{"compound": "TiFePt2", "space_group": "I4/mmm, tetragonal", "system": "(100)-oriented surface, 5.8 Å film", "method": "DFT (PBEsol)", "remark": "doubtful", "workfunction [eV]": 4.72}
{"compound": "ScHfIr2", "space_group": "P4/mmm", "system": "(110) surface, 6.6 Å film", "method": "TM", "workfunction [eV]": 4.34}
{"compound": "ScAu", "system": "(110)-oriented film, about 14 Å thick, with Mn for the outermost Sc", "method": "optB88-vdW", "workfunction [eV]": 4.10}
{"compound": "CoNi3Al3", "space_group": "Imm2, orthorhombic", "system": "(110)-oriented surface, 10.5 Å film", "method": "DFT (PBEsol)", "workfunction [eV]": 4.66}
{"compound": "BaIrNiSi2", "space_group": "I-4m2, tetragonal", "system": "(100)-oriented surface, 8.0 Å film", "method": "DFT-LDA", "workfunction [eV]": 3.44}
{"compound": "HfGe2", "space_group": "P6_222, hexagonal", "system": "(0001)-oriented surface, 16.3 Å film", "method": "r2SCAN meta-GGA", "workfunction [eV]": 3.81}
{"compound": "Ti3NbFe2", "space_group": "P4/mmm, tetragonal", "system": "(110)-oriented surface, 6.2 Å film", "method": "HSE06 hybrid DFT", "workfunction [eV]": 4.26}
{"compound": "Mg8Bi", "space_group": "I4/mmm", "system": "(100) surface, 4.9 Å film", "method": "DFT-LDA", "workfunction [eV]": 3.61}
{"compound": "La3Au2Ag3", "space_group": "P-62m, hexagonal", "system": "(10-10)-oriented surface, 6.4 Å film", "method": "DFT (PBEsol)", "workfunction [eV]": 3.15}
{"compound": "BaIrNiAs2", "space_group": "I-4m2, tetragonal", "system": "(100)-oriented surface, 4.0 Å film", "method": "r²SCAN+rVV10", "workfunction [eV]": 4.41}
{"compound": "FeSi2", "space_group": "P4/mmm", "system": "(001) surface, 15.3 Å film", "method": "DFT (PBEsol)", "workfunction [eV]": 5.52, "observed": "FeSi2 (Cmce): work function 4.7 eV (film, ultraviolet photoelectron spectroscopy)"}
{"compound": "YNi2Zn4", "system": "(100)-oriented film, about 10 Å thick (on the ordered crystal's own axes), with Ag for the outermost Zn", "method": "mBEEF", "workfunction [eV]": 4.13}
{"compound": "ZrInAl2", "space_group": "I-4m2, tetragonal", "system": "(100)-oriented surface, 6.0 Å film", "method": "DFT (PBEsol)", "workfunction [eV]": 4.21}
{"compound": "CoGe2", "system": "(100)-oriented film, about 7 Å thick, with Ir for the outermost Co", "method": "HISS+SOC", "workfunction [eV]": 4.97}
{"compound": "Sc3Zn7Ga2", "space_group": "C2/m, monoclinic", "system": "(100)-oriented surface, 12.7 Å film", "method": "DFT (PBEsol)", "workfunction [eV]": 3.88}
{"compound": "MnAg3S4", "space_group": "I-42m, tetragonal", "system": "(100)-oriented surface, 14.0 Å film", "method": "TASK", "workfunction [eV]": 5.93}
{"compound": "Pt2NiCu3", "system": "(001)-oriented film, about 11 Å thick (on the ordered crystal's own axes), with Ru for the outermost Cu", "method": "r2SCAN meta-GGA", "remark": "doubtful", "workfunction [eV]": 5.19}
{"compound": "HfTiCu", "space_group": "P4/nmm, tetragonal", "system": "(110)-oriented surface, 6.5 Å film", "method": "r2SCAN meta-GGA", "workfunction [eV]": 4.00}
{"compound": "FeIn2Se4", "space_group": "I-42m, tetragonal", "system": "(101)-oriented surface, 5.1 Å film", "method": "DFT (PBEsol)", "workfunction [eV]": 4.89}
{"compound": "Pd5Ni", "space_group": "P4/mmm", "system": "(110) surface, 5.8 Å film", "method": "HSE06 hybrid DFT", "workfunction [eV]": 4.84}
{"compound": "BaPtAl2", "space_group": "R3m, rhombohedral", "system": "(11-20)-oriented surface, 10.9 Å film", "method": "DFT (PBEsol)", "workfunction [eV]": 3.23}
{"compound": "ScHfSn", "space_group": "P4/nmm", "system": "(100) surface, 10.5 Å film", "method": "HISS", "workfunction [eV]": 3.87}
{"compound": "CrRh4", "space_group": "I4/m, tetragonal", "system": "(110)-oriented surface, 8.4 Å film", "method": "DFT (PBEsol)", "workfunction [eV]": 4.69}
{"compound": "Ti2PdCu2Zn2", "space_group": "R-3m, rhombohedral", "system": "(10-11)-oriented surface, 10.8 Å film", "method": "HISS", "remark": "doubtful", "workfunction [eV]": 3.69}